Computed values

1. trigonal ordered Sn₀.₂₅Si₀.₇₅O₂ [P3]: DFT-PBEsol mean clamped-ion dielectric constant 2.347, n_∞ (orientational average) 1.532, linear birefringence (e-ray index minus o-ray index) -0.010
2. hexagonal cesium dichloroiodide (CsICl₂) [P6₃/mmc], fixed RbICl₂ cell: r2SCAN+D4 mean clamped-ion dielectric constant 2.556, n_∞ (orientational average) 1.599, linear birefringence (e-ray index minus o-ray index) 0.399; vs expt.: unstrained CsICl2 (R-3m): refractive index 1.611 (at 589 nm, in the basal plane, grain immersion in white light)
3. CsRbMg3SiAs4 [P2], +4.5% shear strain between [010] and [100]: DFT-PBEsol (remark: doubtful) mean clamped-ion dielectric constant 7.575, n_∞ (orientational average) 2.752
4. BaCd3Sn2O8 [Pm]: DFT-PBEsol (remark: doubtful) mean clamped-ion dielectric constant 5.193, n_∞ (orientational average) 2.279
5. orthorhombic Hf2 N2 Te1 [Immm]: DFT-PBEsol (remark: doubtful) mean clamped-ion dielectric constant 10.10, n_∞ (orientational average) 3.178
6. K2TlVSe4 [I-42m], at 1 GPa: r2SCAN+D3(BJ) mean clamped-ion dielectric constant 6.138, n_∞ (orientational average) 2.478
7. tetragonal Br5 Cl1 Hf1 Rb2 [I4mm]: DFT-r2SCAN mean clamped-ion dielectric constant 3.087, n_∞ (orientational average) 1.757, linear birefringence (e-ray index minus o-ray index) -0.025
8. tetragonal Cd1 S1 Se1 Zn1 [P-4m2]: N12 (remark: doubtful) mean clamped-ion dielectric constant 6.401, n_∞ (orientational average) 2.530
9. trigonal Ba1 Cd2 P2 [P-3m1]: DFT-PBEsol (remark: doubtful) mean clamped-ion dielectric constant 13.27, n_∞ (orientational average) 3.643
10. monoclinic La4 S4 Se1 Te1 [C2/m]: DFT-PBEsol mean clamped-ion dielectric constant 6.113, n_∞ (orientational average) 2.473
11. Ga4AlP3As2 [R3m], +3% biaxial strain in the (10-10) plane: DFT-PBEsol (remark: doubtful) mean clamped-ion dielectric constant 11.74, n_∞ (orientational average) 3.426
12. Cu2GaAlS4 [I-42m]: DFT-PBEsol (remark: doubtful) mean clamped-ion dielectric constant 7.702, n_∞ (orientational average) 2.775